Formula, Space group, System, measured, Theory, Result
TiRu2IrO8, Cmm2, "V_Ru^{×} defect (site 1 of 2), 24-site supercell", -, DFT-LDA, mean density of states in a window of roughly ±0.4 eV centred on EF 0.602 states/eV per atom
RbO (100), Immm, 10.4 Å thick film, -, GGA-PBE, EA 1.10 eV
fcc copper (311), -, 4.3 Å thick film, work function = 4.42 eV ((311) face), r2SCAN meta-GGA, electron work function 4.36 eV
cesium hexafluorobismuthate, -, "(11-20)-cut slab, thickness ≈ 8 Å, H substituted for the outermost F", -, GGA-PBEsol, vertical distance between the top and bottom atoms 7.845 Å; dNN between a substituted site and the rest of the film 1.773 Å
ordered Sc0.5In0.5N, R-3m, -, -, MACE-MPA-0+D3(BJ) (machine-learned potential), single-crystal elastic constant C44 92.21 GPa
HfZr3O8, Amm2, "neutral O vacancy (site 4 of 6), 24-atom cell, from the pure elements", -, MACE-MPA-0 (machine-learned potential), energy of formation 6.02 eV
PdNiSi2, P21/m, -, -, GGA-PBEsol, lattice constant a 5.351 Å; b-axis lattice constant 3.389 Å; lattice parameter c 5.837 Å; D_calc 6.942 g/cc; ⟨dNN⟩ 2.327 Å; lattice parameter β (conventional cell) 90.44 deg
Sr3CaMg8, P3m1, -, -, GGA-PBE, formation energy per atom -0.10 eV/atom
hafnium oxide (100), Pca21, 5.2 Å thick film, HfO2 (phase not stated): electron affinity = 2.5 eV, r2SCAN+rVV10, EA 3.17 eV
HfPtSe4, -, 2D sheet, -, HSE06 hybrid DFT, ionization potential 5.61 eV
LaY3Al8, P-4m2, -, -, PET-OMAD-S (machine-learned potential), isotropic aggregate VS 3.428 km s⁻¹; elastic Debye temperature θD 414.2 K
ordered CsCd0.5Hg0.5F3, Fm-3m, "V_F^{×} defect, supercell size: 30 atoms, reference: pure elements", -, GGA-PBE, energy of formation 3.59 eV